| formula | symmetry | case | method | remark | result | expt. |
|---|---|---|---|---|---|---|
| Pb₂Se₃ | C2/m | - | rev-vdW-DF2 | - | a 7.678 Å; b 4.378 Å; lattice parameter c 9.937 Å; mass density 7.202 g/cm3; average nearest-neighbor distance ⟨dNN⟩ 2.758 Å; avg. distance from Pb to its 6 NNs 3.062 Å | - |
| Pb₆SnSe₂Te₅ | I4mm | substitutional As on the Te site (site 1 of 5), 10% As doping | r²SCAN | - | a 4.515 Å; lattice parameter c 44.76 Å; mean dopant-site bond length (CN = 6) 3.117 Å; change in average atomic volume -2.327 % | - |
| WMoSe₃Te | P6̄m2 | substitutional As on the Se site (site 2 of 3), 1/18 substitution | r2SCAN+rVV10 | - | a 3.360 Å; lattice parameter c 26.67 Å; mean dopant-site bond length (CN = 3) 2.533 Å; change in average atomic volume -0.435 % | - |
| IrCu₂In₃ | C2/m | - | r²SCAN | - | a 7.893 Å; b 4.558 Å; lattice parameter c 5.549 Å; mass density 11.04 g/cm3; average nearest-neighbor distance ⟨dNN⟩ 2.750 Å; avg. distance from Ir to its 8 NNs 2.796 Å | - |
| Pd₂CuAl | I4/mmm | substitutional Fe on the Pd site, 25% Fe doping | PBEsol | - | a 3.951 Å; lattice parameter c 6.699 Å; mean dopant-site bond length (CN = 12) 2.646 Å; change in average atomic volume -2.441 % | - |
| pyrochlore In₂Si₂O₇ | - | - | HSE06 | - | a 9.411 Å | a = 9.413 Å (powder, X-ray diffraction) |
| CrMo₂CN₂ | P6̄m2 | substitutional S on the N site, 1/8 substitution | r²SCAN | doubtful: the cells may be in different spin or electronic states, so their differences needn't come from the stated change | a 2.896 Å; lattice parameter c 8.350 Å; change in average atomic volume 6.330 % | - |
| Sr₂Ag₃AlSn₄ | C222 | - | PBEsol | - | a 6.336 Å; b 6.354 Å; lattice parameter c 12.18 Å | - |
| BaSr4Ca4 | I4/mmm | K substituting for Sr, 1 in 12 | r²SCAN | - | a 12.53 Å; lattice parameter c 5.913 Å; mean dopant-site bond length (CN = 12) 4.208 Å; change in average atomic volume 0.612 % | - |
| YScPd | Pnma | substitutional Au on the Pd site, 1/8 substitution | r²SCAN | - | a 6.966 Å; b 4.713 Å; lattice parameter c 8.410 Å; mean dopant-site bond length (CN = 9) 3.030 Å; change in average atomic volume 0.503 % | - |
| Fe₁₀Si | - | thin (100)-oriented layer, thickness ≈ 10 Å | PBEsol | - | a 3.935 Å; b 6.080 Å; average nearest-neighbor distance ⟨dNN⟩ 2.380 Å; distance between the outermost atomic planes 9.432 Å | - |
| Pb₈SSe₃Te₄ | R3̄m | substitutional Sb on the Se site, 1/6 substitution | r²SCAN | - | a 8.937 Å; lattice parameter c 22.05 Å; mean dopant-site bond length (CN = 6) 3.125 Å; change in average atomic volume 0.288 % | - |
| In₅N₂P₂Sb | I4̄m2 | - | PBEsol | - | a 3.917 Å; lattice parameter c 29.31 Å; mass density 5.802 g/cm3; average nearest-neighbor distance ⟨dNN⟩ 2.373 Å; minimum interatomic distance 2.219 Å | - |
| In₃GaAl₄N₈ | P4̄ | - | r²SCAN | - | a 4.636 Å; lattice parameter c 9.123 Å | - |
| Nb₃Ir | Pm3̄n | substitutional Sb on the Ir site, 25% Sb doping | r²SCAN | - | a 5.183 Å; mean dopant-site bond length (CN = 12) 2.936 Å; change in average atomic volume 1.915 % | - |
| Ti2NbB4 | Immm | - | r²SCAN | - | a 3.061 Å; b 3.286 Å; lattice parameter c 13.82 Å | - |
| CsGaSe₂ | C2/c | - | HSE06 | - | a 7.935 Å; b 12.71 Å; lattice parameter c 6.212 Å; mass density 4.157 g/cm3; average nearest-neighbor distance ⟨dNN⟩ 2.775 Å; lattice angle β of the conventional cell 113.2 degrees | a = 7.646, b = 12.534, c = 6.163 Å (single crystal, 123 K, single-crystal X-ray diffraction, on the paper's own axes) |
| Rb₃OI | Pm3̄m | - | r²SCAN | - | a 5.576 Å | - |
| Pd13B2 | P-1 | Cd substituting for Pd (site 6 of 7), 1 in 26 | r²SCAN | - | a 4.910 Å; b 6.297 Å; lattice parameter c 7.651 Å; mean dopant–nearest-neighbour distance 2.433 Å; change in average atomic volume 1.080 % | - |
| ordered Sn₀.₁₂₅Ge₀.₁₂₅Si₀.₇₅ | Amm2 | substitutional C on the Ge site, 1/4 substitution | r²SCAN | - | a 3.904 Å; b 7.862 Å; lattice parameter c 11.06 Å; mean dopant-site bond length (CN = 4) 2.034 Å; change in average atomic volume -3.919 % | - |
| Cd3Hg2STe4 | R3m | Al substituting for Hg (next to 4 Te), 1 in 8 | r²SCAN | - | a 4.551 Å; lattice parameter c 55.46 Å; mean dopant-site bond length (CN = 4) 2.659 Å; change in average atomic volume -0.329 % | - |
| double perovskite Sr₂GdNbO₆ | - | substitutional Y on the Sr site, 12.5% Y doping | PBEsol | - | a 5.752 Å; b 5.904 Å; lattice parameter c 9.996 Å; mean dopant-site bond length (CN = 8) 2.506 Å; change in average atomic volume -1.007 % | - |
| Tl₂CuNiF₆ | P4/mmm | - | PBEsol | not the ground state; doubtful | a 4.069 Å; lattice parameter c 8.143 Å | - |
| Sc₅PSe₄ | I4/m | substitutional Br on the Se site, 1/12 substitution | r²SCAN | - | a 8.656 Å; lattice parameter c 5.419 Å; mean dopant-site bond length (CN = 6) 2.914 Å; change in average atomic volume 0.696 % | - |
| Zr₂PdAl₃ | R3̄m | substitutional Y on the Zr site, 1/8 substitution | r²SCAN | - | a 5.369 Å; lattice parameter c 12.69 Å; mean dopant-site bond length (CN = 16) 3.176 Å; change in average atomic volume 1.487 % | - |
| KMg₄Sb₃ | P4/mmm | - | r²SCAN | - | a 4.698 Å; lattice parameter c 11.13 Å | - |
| La₅Ag₄ | C2/m | - | r²SCAN | - | a 11.98 Å; b 4.089 Å; lattice parameter c 11.69 Å; mass density 6.910 g/cm3; average nearest-neighbor distance ⟨dNN⟩ 3.056 Å; lattice angle β of the conventional cell 109.2 degrees | - |
| LaCu₄Ga | F4̄3m | - | r²SCAN | - | a 7.233 Å | - |
| Ta₆Nb₂CN₃ | P2/m | substitutional Mo on the Nb site, 1/4 substitution | r²SCAN | - | a 5.366 Å; b 3.100 Å; lattice parameter c 9.707 Å; mean dopant-site bond length (CN = 3) 2.170 Å; change in average atomic volume -0.697 % | - |
| Sr₂SI₂ | C2/m | - | HSE06+D3 | - | a 4.481 Å; lattice parameter c 32.55 Å; mass density 4.060 g/cm3; average nearest-neighbor distance ⟨dNN⟩ 3.141 Å; avg. distance from Sr to its 6 NNs 3.157 Å | - |
| Na₂CdGeSe₄ | I4̄ | substitutional Sb on the Ge site, 1/4 substitution | r²SCAN | - | a 6.728 Å; lattice parameter c 10.37 Å; mean dopant-site bond length (CN = 4) 2.625 Å; change in average atomic volume 2.543 % | - |
| Ti₅IrGa₂ | I4/mmm | - | r²SCAN | - | a 4.539 Å; lattice parameter c 12.01 Å | - |